Simulation summary

Ba2SnTiO6 (No. 123) (-0.5% isotropic strain within the (110) plane) was studied in PBEsol, where its strain energy per atom equals 0.841 meV/atom and its average in-plane stress (tensile positive) equals -1.757 GPa.

Within PET-MAD-S 1.6 (machine-learned potential), zinc blende cuprous bromide (under uniaxial strain of +0.8% in the [110] direction) (remark: without LO-TO splitting) is found to have a top zone-centre optical mode of 137 cm⁻¹. Experiment gives unstrained CuBr (F-43m) a highest zone-centre phonon of 138 cm⁻¹ (single crystal, 80 K, Raman).

Within rSCAN, SrPbTi2O6 (No. 44) (in the BaSrTi2O6 lattice) is found to have a calculated Eg of 2.5 eV. In experiments on Pb0.5Sr0.5TiO3 (alloy), the optical gap is 3.55 eV (film).

indium monosulfide (InS) (No. 187) (-1.5% isotropic strain within the (0001) plane) was studied in PBE+D3(BJ), where its calculated min. direct gap equals 1.016 eV. In experiments on unstrained InS (β, orthorhombic), the smallest direct gap is 2.58 eV.

Within WC, ordered Zr0.5Ti0.5Ge (No. 31) (in the ZrTiSi2 lattice) is found to have a D(E) averaged from about 0.2 eV below to about 0.2 eV above EF of 0.269 states/eV per atom.

Within r2SCAN+D3(BJ), InGaS2 (P63mc) is found to have a me* of 0.20 m0.

ordered CdIn1.5Ga0.5O4 (No. 166) was studied in PBEsol (remark: doubtful), where its orientationally averaged effective hole mass (harmonic average) equals 1.516 m0.

Within PBEsol, Sr2ZrNbO6 (No. 123) (remark: doubtful) is found to have a D(E) averaged from about 0.2 eV below to about 0.2 eV above EF of 0.213 states/eV per atom.

Within SevenNet-0 (machine-learned potential), ordered Hf0.25Zr0.75O2 (No. 111) is found to have a mean atomic volume of 12 A^3/atom.

As4S3Se3 (Cm) (-2.25% biaxial strain in the (100) plane) was studied in PBE+D3(BJ), where its strain energy per atom equals 8.302 meV/atom and its average in-plane stress (tensile positive) equals -2.605 GPa.

Within SevenNet-0 (machine-learned potential), Co3Pt4Sn4 (No. 156) (remark: without LO-TO splitting) is found to have a top zone-centre optical mode of 193 cm⁻¹.

PbC3 (No. 115) was studied in SCAN, where its D(E) averaged from about 0.2 eV below to about 0.2 eV above EF equals 0.313 states/eV per atom and its mean carrier speed at the Fermi energy equals 7.440 10⁵ m/s.